When BP (F-43m) is measured, the smallest direct gap is 4.25 eV (film, photo- and electroreflectance). We ran PBEsol on wurtzite BP and found that its calculated lowest direct band-gap energy E_dir is 2.689 eV. We ran HSE06@PBE on Cd3F2Br2Cl2 (#69) (uniaxial [010] strain of +2%) and found that its calculated lowest direct band-gap energy E_dir is 3.473 eV. We ran TPSS on Ga3AlP2As2 (#160) and found that its calculated lowest direct band-gap energy E_dir is 1.113 eV. When a nanosheet of GeBi2Se2Te2 is calculated with LDA, the calculated lowest direct band-gap energy E_dir is 0.712 eV. When indium gallium aluminum arsenide (InGaAlAs3) (#156) is calculated with LDA (remark: doubtful: the gap is so narrow that the bands may be crossed or inverted), the calculated lowest direct band-gap energy E_dir is 0.033 eV. When aluminum gallium nitride (AlGaN2) (#156) (uniaxial [1-100] strain of -1.5%) is calculated with optB86b-vdW, the calculated lowest direct band-gap energy E_dir is 2.772 eV. When La2Zr2O7 (Fd-3m) (+4.5% uniaxial strain along [001]) is calculated with HSE06, the calculated lowest direct band-gap energy E_dir is 5.442 eV. When AlB2N3 (#8) (+2.4% shear, axes [010] and [100]) is calculated with HSE06@PBE, the calculated lowest direct band-gap energy E_dir is 4.608 eV. We ran HSE06 on SnGeO2 (#8) and found that its calculated lowest direct band-gap energy E_dir is 2.694 eV. We ran HSE03 on GeSi3 (#11) (P = 4.5 GPa) and found that its calculated lowest direct band-gap energy E_dir is 0.623 eV. We ran GW (G₀W₀@PBE) on lanthanum yttrium aluminum oxide (LaYAl2O6) (#123) (+3% biaxial strain parallel to (001)) and found that its calculated lowest direct band-gap energy E_dir is 4.554 eV. We ran GW (G₀W₀@PBE) on SnGeSi6 (#160) (P = 2 GPa) and found that its calculated lowest direct band-gap energy E_dir is 0.554 eV. We ran WC on Al5P4As (I-4) and found that its calculated lowest direct band-gap energy E_dir is 1.823 eV. When lead zirconium titanium oxide (Pb2ZrTiO6) (#123) is calculated with r2SCAN, the calculated lowest direct band-gap energy E_dir is 2.727 eV. When Cu2BiSbO4 (#11) is calculated with HSE06, the calculated lowest direct band-gap energy E_dir is 1.517 eV. Measurements on HfO2 (phase not stated) find a smallest direct gap of 5.9 eV. We ran HSE06@PBE on rutile HfO2 (#136) and found that its calculated lowest direct band-gap energy E_dir is 5.850 eV. When zirconium hafnium oxide (Zr3HfO8) (#166) (P = 10 GPa) is calculated with PBEsol, the calculated lowest direct band-gap energy E_dir is 3.817 eV. We ran HSE06@PBE on Y3AlO6 (R3) (-3.6% uniaxial strain along [11-20]) and found that its calculated lowest direct band-gap energy E_dir is 6.650 eV. Experiment gives NaI (Fm-3m) at ambient pressure a band gap of 5.9 eV (300 K, Tl-activated scintillator). We ran GW (G₀W₀@PBE) on rock-salt NaI (P = 2 GPa) and found that its calculated lowest direct band-gap energy E_dir is 5.840 eV. Experiment gives MgZnO2 (alloy, P63mc) a band gap of 4.5 eV (film). When magnesium zinc oxide (MgZnO2) (#115) (P = 12 GPa) is calculated with AM05, the calculated lowest direct band-gap energy E_dir is 2.259 eV. Experiment gives SnO2 (P42/mnm) a band gap of 3.5 eV (n-type electrode). When rutile SnO2 (+2% biaxial strain parallel to (001)) is calculated with HSE06@PBE, the calculated lowest direct band-gap energy E_dir is 2.525 eV. We ran GW (G₀W₀@PBE) on Hf2SnGeO8 (Cm) and found that its calculated lowest direct band-gap energy E_dir is 4.667 eV. When CSi3O8 (#160) is calculated with PBEsol, the calculated lowest direct band-gap energy E_dir is 5.088 eV. We ran PW91 on GaAl2NP2 (#119) (same cell size and shape as InAl2NP2) and found that its calculated lowest direct band-gap energy E_dir is 0.312 eV. In the lab, Mg2GeO4 (spinel, Fd-3m) shows an optical gap of 5.1 eV (film, spectroscopic ellipsometry). We ran PBEsol on Mg2GeO4 (Fd-3m) (-1% biaxial strain in the (110) plane) and found that its calculated lowest direct band-gap energy E_dir is 3.268 eV. We ran PBE+D3(BJ) on MoSSe (#8) and found that its calculated lowest direct band-gap energy E_dir is 1.157 eV. When Na3Cl2Br (#139) is calculated with PBE, the calculated lowest direct band-gap energy E_dir is 4.575 eV. We ran HSE06@PBE on Na6AsPS4Se4 (#1) (+1% biaxial strain parallel to (001)) and found that its calculated lowest direct band-gap energy E_dir is 1.998 eV. When yttrium scandium indium nitride (YSc2InN4) (#123) is calculated with r2SCAN0, the calculated lowest direct band-gap energy E_dir is 2.396 eV. Experimentally, WMoS2Se2 (alloy, P63/mmc) has an optical gap of 1.74 eV (nanostructure, UV-Vis absorbance). When WMoS2Se2 (#156) is calculated with vdW-DF-cx, the calculated lowest direct band-gap energy E_dir is 1.465 eV. We ran HSE06@PBE on gallium aluminum arsenide (Ga2AlAs3) (#44) (+1.5% biaxial strain parallel to (001)) and found that its calculated lowest direct band-gap energy E_dir is 1.377 eV. We ran HSE06@PBE on a nanosheet of ZrSSe (under an in-plane biaxial strain of -0.8%) and found that its calculated lowest direct band-gap energy E_dir is 2.284 eV.